Computed values

- InGa2AlS6 (R3, #146): MACE-MPA-0 (machine-learned potential) shear modulus (VRH average) 21.05 GPa, Hill-averaged Young's modulus 57.93 GPa, elastic stiffness coefficient c11 127.2 GPa, elastic stiffness coefficient c12 79.85 GPa, elastic stiffness coefficient c13 42.15 GPa, elastic stiffness coefficient c33 125.6 GPa
- thenardite (Na2SO4) (Fddd): rSCAN me* 0.53 m0
- tantalum metal (Im-3m, #229): GGA-PBEsol bulk modulus B0 209 GPa; vs lab value: bulk modulus = 196 GPa (single crystal, 298 K, ultrasonic pulse superposition)
- Ti10Ge5Si (Amm2, #38): PET-OMAD-S (machine-learned potential) bulk modulus B0 130 GPa
- Hf2TiNbO8 (Cm, #8): GGA-PBEsol (remark: doubtful) density of states within about 0.4 eV of the Fermi energy 0.311 states/eV per atom, near-EF spin polarization 30.02 %
- SiSn (P-3m1, #164): PET-MAD-S 1.6 (machine-learned potential) (remark: without LO-TO splitting) highest-frequency Γ mode without LO–TO splitting 410 1/cm
- NiFe (R-3m, #166), uniaxially strained by -0.5% along [0001]: GGA-PBE density of states within about 0.2 eV of the Fermi energy 0.838 states/eV per atom, mean Fermi velocity ⟨vF⟩ 3.720 10⁵ m/s, near-EF spin polarization -59.64 %, maximum local spin moment 2.562 μ_B; vs lab value: unstrained Fe0.5Ni0.5 (alloy, Fm-3m): ordered moment = 2.54 μB (single crystal, for Fe, 300 K, disordered, neutron scattering)
- scandium aluminate (R-3, #148): LDA lowest zone-centre optic mode frequency (negative when imaginary) 240.7 1/cm, ⟨ε∞⟩ 4.168, orientationally averaged refractive index in the long-wavelength limit 2.041, optical birefringence (extraordinary minus ordinary) -0.062
- CaHCl, sheet: GGA-PBE EA 2.69 eV
- TaNi3Cu3Ga (Pmmm, #47): optB88-vdW ΔHf -0.03 eV per atom
- HgCd3S2Se2 (P3m1, #156), under biaxial strain of +2% in the (0001) plane: GW (G0W0@PBEsol) calculated direct gap Eg,dir 0.613 eV
- Ge2As2Te5 (P-3m1), -0.8% biaxial strain in the (0001) plane: LDA (remark: doubtful: the gap is so narrow that the bands may be inverted) me* 0.05 m0
- BaFe2HfO6 (R32, #155): WC magnetization M 0.61 Bohr magnetons per atom
- WMo3S8 (Pmm2, #25): PET-OMat-S+D3(BJ) (machine-learned potential) (remark: without LO-TO splitting) highest-frequency Γ mode without LO–TO splitting 461 1/cm
- Al3P2As (P-3m1, #164), under biaxial strain of +3% in the (0001) plane: r²SCAN ε⊥ (normal to the (0001) plane) -2.166 %
- Ga2NP (P3m1, #156): GGA-PBE atomic volume 16.1 Å³ per atom